DFT results

We ran optPBE-vdW on Hf1 Pt3 S6 Se2 [P3m1, #156] and found that its calculated smallest direct gap is 0.837 eV. When Li2GeMoN4 [I-4] (+2% biaxial strain in the (001) plane, other dimensions held) is calculated with TASK, the calculated smallest direct gap is 2.375 eV. When unstrained O2 Si1 (P42/mnm) is measured, the optical gap is 8.75 eV (single crystal, 290 K, optical absorption threshold). When O2 Si1 [I-42d, #122] (+3% uniaxial strain along [110], other dimensions held) is calculated with HISS, the calculated smallest direct gap is 8.358 eV. When As1 Cl1 Te1 [P6_3mc, #186] is calculated with HSE06+D3(BJ), the calculated smallest direct gap is 1.616 eV. When Al1 B2 N3 [Cm, #8] (+2% biaxial strain in the (001) plane) is calculated with PBEsol0, the calculated smallest direct gap is 5.218 eV. When K2 Nb1 O4 Rb1 [I-42m, #121] is calculated with GGA-PBEsol, the calculated smallest direct gap is 3.663 eV. We ran HSE on Cd3 S2 Se4 Zn3 [P3m1, #156] (+1.6% uniaxial strain along [1-100], other dimensions held) and found that its calculated smallest direct gap is 1.731 eV, its energy relative to the unstrained cell is 1.663 meV/atom and its uniaxial stress, positive in tension is 1.324 GPa. We ran HSE on As1 Ba1 O6 V1 [P312, #149] and found that its calculated smallest direct gap is 2.928 eV. We ran PBEsol+D3(BJ) on Hg4 Mg1 S4 Se1 [R3m, #160] (remark: doubtful: the gap is so narrow that the bands may be crossed or inverted) and found that its calculated smallest direct gap is 0.075 eV. When Cl4 F2 Ge1 Rb2 [C2/m, #12] is calculated with r2SCAN0, the calculated smallest direct gap is 5.868 eV. When Fe1 Ge1 Ru1 Ti1 [F-43m, #216] (+1.5% uniaxial strain along [001]) is calculated with HSE, the calculated smallest direct gap is 1.411 eV, the energy relative to the unstrained cell is 3.081 meV/atom and the uniaxial stress, positive in tension is 5.096 GPa. When Cd1 Pb6 S1 Te6 [R3m, #160] (-1.5% biaxial strain in the (0001) plane) is calculated with HSE, the calculated smallest direct gap is 1.062 eV, the energy relative to the unstrained cell is 3.121 meV/atom and the mean in-plane stress, positive in tension is -1.049 GPa. We ran HSE on Ag1 Se1 Tl1 [Pnma, #62] and found that its calculated smallest direct gap is 1.248 eV. We ran GGA-PBEsol on Ca1 O2 Sr1 [I4_1/amd, #141] (+1.5% uniaxial strain along [110]) and found that its calculated smallest direct gap is 3.309 eV. We ran r2SCAN-L on Ga2 Se2 Te1 [I4_1md, #109] (-1% uniaxial strain along [001]) and found that its calculated smallest direct gap is 2.069 eV. When AlGa2NO7 [Cm] is calculated with HSE, the calculated smallest direct gap is 4.393 eV. We ran evGW0@r2SCAN on Cd4 S1 Se3 [Pm, #6] (+1.6% biaxial strain in the (001) plane) and found that its calculated smallest direct gap is 1.375 eV. When Al2 Se1 Te3 Zn1 [P1, #1] (-0.75% uniaxial strain along [001]) is calculated with r²SCAN, the calculated smallest direct gap is 2.163 eV. We ran GGA-PBEsol on K2 Mg1 Na2 P4 Zn3 [Fmm2, #42] (+2% uniaxial strain along [100]) and found that its calculated smallest direct gap is 0.843 eV. We ran r²SCAN on In3 Ru1 [P4_2/mnm, #136] (+2% biaxial strain in the (110) plane) and found that its calculated smallest direct gap is 0.569 eV. When CsRbHCl [R3m] (+0.8% biaxial strain in the (0001) plane) is calculated with LC-ωPBE, the calculated smallest direct gap is 9.701 eV, the energy relative to the unstrained cell is 0.260 meV/atom and the mean in-plane stress, positive in tension is 0.147 GPa. We ran optB88-vdW on Al2 B3 P4 Sb1 [R3m, #160] (on the lattice of Al2B3P4As) and found that its calculated smallest direct gap is 1.211 eV. When Cd5 Mg1 S6 [Cm, #8] (-2.4% biaxial strain in the (010) plane) is calculated with DD-RSH-CAM, the calculated smallest direct gap is 3.008 eV. When Al1 As1 Ga1 In2 P3 [Cm, #8] (-1% biaxial strain in the (010) plane) is calculated with HSE, the calculated smallest direct gap is 1.850 eV. When Al1 Bi1 Te1 Zn1 [R3m, #160] (on the lattice of ZnAlSbTe) is calculated with OFR2, the calculated smallest direct gap is 0.759 eV. When TiSiC2 [R3m] (+0.5% uniaxial strain along [0001]) is calculated with r²SCAN, the calculated smallest direct gap is 1.633 eV. We ran vdW-DF3-opt2 on orthorhombic CsPbBr3 [Pnma, #62] and found that its calculated smallest direct gap is 2.849 eV. We ran DD-PBE0 on Al1 Nb1 O4 [Cmmm, #65] (+1.5% uniaxial strain along [100]) and found that its calculated smallest direct gap is 3.236 eV. We ran DD-r2SCANH+SOC on Ag1 Al1 Se4 Zn2 [I-42m, #121] and found that its calculated smallest direct gap is 2.552 eV. Experiment gives unstrained WS2 (3R, R3m) a smallest direct gap of 2.06 eV (77 K, A exciton transition energy, exciton binding not added). We ran LDA (VWN) on 3R-WS2 (+3.6% uniaxial strain along [11-20], other dimensions held) and found that its calculated smallest direct gap is 1.601 eV. As measured, unstrained Al1 As1 (F-43m) has a smallest direct gap of 3.0 eV (approximate). When Al1 As1 (+3% uniaxial strain along [110]) is calculated with r²SCAN, the calculated smallest direct gap is 2.376 eV. When Al1 B2 Ga1 N4 [R3m, #160] (at 10 GPa) is calculated with DD-r2SCANH, the calculated smallest direct gap is 5.862 eV.